r2SCAN+D3(BJ)+SOC run on rock-salt AgBr in Fm-3m, started as P21/m finished: energy of formation = -0.6 eV per atom [experiment: formation enthalpy -99.5 kJ/mol (cubic, 293 K)]
MACE-MPA-0 (machine-learned potential) run on CuBa2O3 in Immm, No. 71 finished: volume = 18 Å³ per atom
DFT-PBEsol run on InScO3 in R-3, No. 148, under biaxial strain of +0.5% in the (0001) plane finished: static permittivity = 14
MACE-MPA-0 (machine-learned potential) run on ZrNbO4 in Pmc21 finished: volume = 12 Å³ per atom
DFT-PBEsol run on hexagonal lanthanum chloride, under biaxial strain of -0.8% in the (0001) plane finished: static permittivity = 9 [experiment: unstrained LaCl3 (hexagonal, P63/m): static permittivity 8.02 (single crystal, in the basal plane, 82 K, IR reststrahlen reflection fit)]
DFT-PBEsol run on NaCs2SbCl6 double perovskite finished: elastic constant C44 = 7.92 GPa, Poisson's ratio (Hill average) = 0.279, longitudinal speed of sound in a polycrystal = 3.222 km/s, transverse speed of sound in a polycrystal = 1.784 km/s, elastic Debye temperature = 189.3 K
GW (G0W0@PBE) run on hexagonal lanthanum oxide, +3% biaxial strain in (0001), no Poisson relaxation finished: computed band gap = 4.9 eV [experiment: unstrained La2O3 (P-3m1): band gap 5.4 eV (single crystal, optical absorption edge)]
rev-vdW-DF2 run on Ga3Al3N4P2 in Cm (remark: doubtful) finished: density of states within about 0.4 eV of the Fermi level = 0.033 states/eV per atom
PBE+D3(BJ) run on SnHfS4 in P-3m1, No. 164, +0.5% uniaxial deformation along [11-20] finished: volume = 22 Å³ per atom
WC run on AlCu2Pt2 in I4/mmm, No. 139, at the lattice parameters of Co2Cu2Al finished: density of states within about 0.2 eV of the Fermi level = 0.243 states/eV per atom
PBE+D3(BJ) run on Cr4SeTe3 in P4mm, No. 99 (remark: not the ground state) finished: energy of formation = 0.0 eV per atom
PET-OMat-S (machine-learned potential) run on SiSn in P-3m1, No. 164 finished: volume = 28 Å³ per atom
rev-vdW-DF2 run on WMo3Se4Te4 in P-6m2, -1% biaxial strain in the (0001) plane finished: strain normal to the (0001) plane = 0.468 %
PET-OMat-S (machine-learned potential) run on Si2GeN4 in P21/m, No. 11, -1% uniaxial deformation along [100] finished: energy relative to the unstrained cell = 0.918 meV/atom, uniaxial stress, positive in tension = -2.563 GPa
AM05 run on rock-salt niobium carbide finished: elastic constant C44 = 166.9 GPa, Poisson's ratio (Hill average) = 0.234, longitudinal speed of sound in a polycrystal = 8.758 km/s, transverse speed of sound in a polycrystal = 5.158 km/s, elastic Debye temperature = 762.4 K [experiment: C44 150 GPa (rock salt, single crystal), Poisson's ratio 0.22 (298 K), Debye temperature 742 K (from elastic constants, per gram-atom of alloy)]
DFT-PBEsol run on TlMo6Se8 in R-3, No. 148 finished: energy of formation = -0.5 eV per atom
PET-OMat-S (machine-learned potential) run on Mo3WN2 in C2/m, No. 12 finished: volume = 12 Å³ per atom
MACE-MPA-0 (machine-learned potential) run on SnCo6GeSi in P-6, No. 174 finished: volume = 13 Å³ per atom
DFT (r2SCAN) run on Mo2WZrN4 in P2/m, No. 10, at a pressure of 3 GPa finished: longest distance from Mo to its first shell of neighbours = 2.222 Å, change in volume = -0.878 %
DFT-PBEsol run on HfO2, sheet finished: mean distance to the nearest neighbour = 2.098 Å, height between the outermost atoms = 1.938 Å, lattice constant a = 3.223 Å, mean distance from the O site to its 3 nearest neighbours = 2.098 Å
DFT-PBE run on Sn3S2Se in P-3m1, No. 164 (remark: without LO-TO splitting) finished: top optical phonon = 218 cm⁻¹
DFT-PBEsol run on PtPd5Ge3 in Amm2, No. 38, under biaxial strain of -1.5% in the (001) plane finished: lattice constant a = 3.433 Å, lattice constant b = 11.34 Å, lattice constant c = 6.804 Å, density = 11.85 g/cm³, mean distance to the nearest neighbour = 2.505 Å, shortest distance from Ge to its first shell of neighbours = 2.448 Å
PW91 run on B2 PdTi in Pm-3m, No. 221 finished: density of states within about 0.2 eV of the Fermi level = 1.561 states/eV per atom, mean Fermi velocity = 3.546 10⁵ m/s
DFT-PBEsol run on Bi2SeTe2, 2D sheet finished: lowest optical phonon at the zone centre (negative if imaginary) = 38.80 cm⁻¹